- Zr2AlN (P63/mmc, no. 194): r²SCAN volume 16 Å³/atom
- Zr2Be2I (P-6m2, no. 187): GGA-PBE volume 18 Å³/atom
- Ni2IrZn2 (C2/m, no. 12): r²SCAN volume 12 Å³/atom
- HgCo2S2 (I4/mmm), no spin: GGA-PBE volume 22 Å³/atom
- LaPt2Ge (Cmcm, no. 63): r²SCAN volume 21 Å³/atom
- SnWO4 (P213, no. 198): PBE0 volume 18 Å³/atom; vs expt.: SnWO4 (Pnna): volume = 13.65 Å³/atom (diffraction)
- ZrTa4B10 (P6/mmm): r²SCAN volume 9 Å³/atom
- SrMg3SnSbF (P4/nmm, no. 129): r²SCAN volume 24 Å³/atom
- La2Ni2Zn (C2/c, no. 15): r²SCAN volume 20 Å³/atom
- RbInCl2F2 (P4/mmm, no. 123): r2SCAN+rVV10 volume 24 Å³/atom
- Nd3CuAl5 (P-62m, no. 189), nonmagnetic calculation: r²SCAN volume 22 Å³/atom
- Ca3Ni5In (Imma, no. 74): r²SCAN volume 17 Å³/atom
- FeTiTe (F-43m, no. 216): r2SCAN+rVV10 volume 16 Å³/atom
- SrGeF6 (R-3m, no. 166): r²SCAN volume 12 Å³/atom
- Ca4Y6Pt7Si3 (Amm2, no. 38): r2SCAN+rVV10 volume 22 Å³/atom
- BaZnSi (P4/nmm, no. 129): GGA-PBE volume 26 Å³/atom; vs expt.: BaZnSi (P63/mmc): volume = 26.90 Å³/atom (diffraction)
- TlGeSbO6 (P312, no. 149): r2SCAN+rVV10 volume 12 Å³/atom
- MgPdF6 (R-3): r²SCAN volume 12 Å³/atom; vs expt.: volume = 12.06 Å³/atom (diffraction)
- Ag2PbO2 (C2/c, no. 15): r²SCAN volume 18 Å³/atom; vs expt.: volume = 17.34 Å³/atom (diffraction)
- Zr2Au (I4/mmm): r²SCAN volume 21 Å³/atom; vs expt.: volume = 20.52 Å³/atom (diffraction)
- LaAl4 (I4/mmm, no. 139): r²SCAN volume 21 Å³/atom
- ZrCu2Si2 (I4/mmm, no. 139): r²SCAN volume 14 Å³/atom
- CuPN2 (I-42d): HSE volume 10 Å³/atom
- Ba2ZnBr2Cl4 (P21, no. 4): r2SCAN+rVV10 volume 28 Å³/atom